Computed values

When KMg4Sb3 (space group R-3m) is calculated with r2SCAN+D4, the mean atomic volume is 30.1 A^3/atom.

When HgZn4SSe4 (space group R3m) is calculated with Stillinger-Weber (force field), the mean atomic volume is 23.2 A^3/atom.

We ran HSEsol on Al5N2PAs2 (space group R3m) and found that its mean atomic volume is 16.7 A^3/atom.

When YAgS2 (space group P2/m) is calculated with PET-OMAD-S (machine-learned potential), the mean atomic volume is 22.4 A^3/atom.

When In4AlBi2Sb3 (space group P1) is calculated with PBEsol, the mean atomic volume is 34.6 A^3/atom.

We ran PET-OMAD-S (machine-learned potential) on perovskite Sc3AlN and found that its mean atomic volume is 16.7 A^3/atom.

When Mo2WTiSi4 (space group Pmm2) is calculated with BEEF-vdW, the mean atomic volume is 14.8 A^3/atom.

We ran MACE-MPA-0 (machine-learned potential) on LaBiRuAlO6 (space group R3) and found that its mean atomic volume is 12.1 A^3/atom.

When Cd4SSe3 (space group R3m) (+1% biaxial strain in the (0001) plane) is calculated with r2SCAN+D3(BJ), the mean atomic volume is 27.8 A^3/atom.

When MgCN2 (space group R-3m) (-1% uniaxial strain along [0001]) is calculated with r2SCAN, the mean atomic volume is 10.8 A^3/atom.

We ran HSE06 on Ti6IrBi (space group Pm-3) (+0.5% biaxial strain in the (001) plane) and found that its mean atomic volume is 16.9 A^3/atom.

We ran PBEsol on RbCu3TeSe (space group P3m1) and found that its mean atomic volume is 28.4 A^3/atom.

When CoPt8 (space group I4/mmm) (at 15 GPa) is calculated with HSE06, the mean atomic volume is 14.2 A^3/atom.

When 1T-VSe2 is calculated with LDA (remark: doubtful), the mean atomic volume is 18.5 A^3/atom.

When MgHg3RhNi (space group C2/m) (at 4 GPa) is calculated with MACE-MPA-0 (machine-learned potential), the mean atomic volume is 19.9 A^3/atom.

When NiPtBr6 (space group R-3) is calculated with r2SCAN (remark: not the ground state), the mean atomic volume is 24.9 A^3/atom.

When Mg2CdHg4S7 (space group R3m) is calculated with HSE06, the mean atomic volume is 24.9 A^3/atom.

Experimentally, SnS (Pnma) at ambient pressure has a volume of 24.31 Å³/atom (diffraction). When alpha-SnS (at 4.5 GPa) is calculated with r2SCAN+rVV10, the mean atomic volume is 22.1 A^3/atom.

When HgGa2PbBr4 (space group C2/m) is calculated with HISS+SOC, the mean atomic volume is 31.9 A^3/atom.

In the lab, KAgO (I-4m2) shows a volume of 22.20 Å³/atom (diffraction). We ran PBEsol on KAgO (space group P4/nmm) and found that its mean atomic volume is 16.8 A^3/atom.

In the lab, unstrained SrMoO4 (I41/a) shows a volume of 14.64 Å³/atom (298 K, diffraction). We ran PBEsol on scheelite-type SrMoO4 (space group I41/a) (+1.5% biaxial strain in the (100) plane) and found that its mean atomic volume is 14.6 A^3/atom.

When ordered HgS0.5Te0.5 (space group P3m1) is calculated with PBEsol0+SOC, the mean atomic volume is 28.9 A^3/atom.

When Cd6S4TeSe (space group Cm) is calculated with r2SCAN+SOC, the mean atomic volume is 27.4 A^3/atom.

When RbCdCl2Br (space group P4/mmm) is calculated with AM05, the mean atomic volume is 30.1 A^3/atom.